Simulation summary

| Crystal | Symmetry | Case | Method | Remark | Result | measured |
|---|---|---|---|---|---|---|
| KU2Te6 | Immm, #71 | +0.75% uniaxial strain along [001] | DFT (LDA) | - | net magnetization 0.41 μ_B/atom | - |
| Tl2SeCl4Br2 | I4/mmm, #139 | +3% biaxial strain in the (001) plane, other dimensions held | DFT-r2SCAN | - | effective mass of electrons 0.54 m_0 | - |
| In5N2As3 | Imm2, #44 | - | MS0 | doubtful: it includes the strain energy of another functional's geometry | formation energy 0.02 eV per atom | - |
| CdSr2RhO5 | Immm | - | PBEsol+DMFT | - | largest long-lived d-shell local moment in the paramagnetic state 0.277 μB; largest instantaneous d-shell magnetic moment 1.359 μB; m*/m_band 1.318 | - |
| YTaN2O | P21/c | - | DFT-PBEsol | - | average of the 7 shortest interatomic distances from the Y site 2.500 angstrom | - |
| Rb2GeSe2O8 | R-3m, #166 | - | DFT-PBEsol | without LO-TO splitting | highest optical phonon frequency at Γ 927 cm⁻¹ | - |
| Mg2Hf2Pt4SbAs3 | C2 | -1.6% biaxial strain in the (001) plane | DFT-PBEsol | - | strain energy per atom 6.229 meV/atom; mean biaxial stress (tension positive) -3.281 GPa | - |
| LaIrAl6 | P4/mmm, #123 | - | r2SCAN-L | - | mean atomic volume 19.2 Å3/atom | - |
| CBr4 phase II | - | at 8 GPa | r2SCAN+rVV10 | - | mh* (harmonic average over directions) 0.939 m_0 | - |
| InS | Fm-3m, #225 | at 1.5 GPa | MACE-MPA-0 (machine-learned potential) | - | H − H(I4/mmm) 69.65 meV/atom | - |
| Ag3CuAl2 | Amm2 | - | DFT-r2SCAN | - | density of states within about 0.2 eV of the Fermi energy 0.245 states/eV per atom | - |
| C4OS5 | Pc | at 4 GPa | r2SCAN+D3(BJ) | - | effective mass of electrons 1.50 m_0 | - |
| L10 PtFe | - | - | LAK | not the ground state | mean atomic volume 14.5 Å3/atom | volume = 13.80 Å³/atom (diffraction) |
| CoRu8 | I4/mmm, #139 | - | MACE-MPA-0 (machine-learned potential) | - | elastic stiffness constant C44 246.7 GPa; Poisson's ratio (Hill) 0.234; polycrystalline longitudinal elastic wave velocity vl 6.924 km/s; polycrystalline shear wave velocity 4.079 km/s; Debye temperature derived from elastic moduli 562.4 K | - |
| AsSb | P2_1/m, #11 | - | PBEsol+D3(BJ) | - | density of states within about 0.2 eV of the Fermi energy 0.199 states/eV per atom; ⟨vF⟩ 6.065 10⁵ m/s | - |
| ZrTa3C4 | Pm-3m | on the lattice of Ta3MoC4 | DFT-PBEsol | - | calculated energy band gap 0.00 eV | - |
| InNbO4 | P2/c | -1% biaxial strain in the (001) plane | AM05 | doubtful | mh* (harmonic average over directions) 1.964 m_0 | - |
| SnNb3Se6Te2 | P3m1, #156 | at 4.5 GPa | rev-vdW-DF2 | - | mean atomic volume 21.8 Å3/atom | - |
| Ti2GaN | P6_3/mmc, #194 | +0.8% uniaxial strain along [1-100] | AM05 | - | density of states within about 0.2 eV of the Fermi energy 0.415 states/eV per atom | - |
| CsCrTe2 | R3m, #160 | - | DFT-HSE06 | - | calculated energy band gap 1.02 eV | - |
| SrCuPb | P6_3/mmc, #194 | - | vdW-DF-C09 | - | density of states within about 0.2 eV of the Fermi energy 0.756 states/eV per atom | - |
| WRh2 | I4/mmm, #139 | - | DFT-r2SCAN | - | formation energy -0.16 eV per atom | - |
| CoBiO | R-3m, #166 | - | DFT-PBEsol | - | calculated energy band gap 0.00 eV | - |
| AlGeS3 | P-31m, #162 | - | vdW-DF3-opt2 | - | mh* (harmonic average over directions) 0.942 m_0 | - |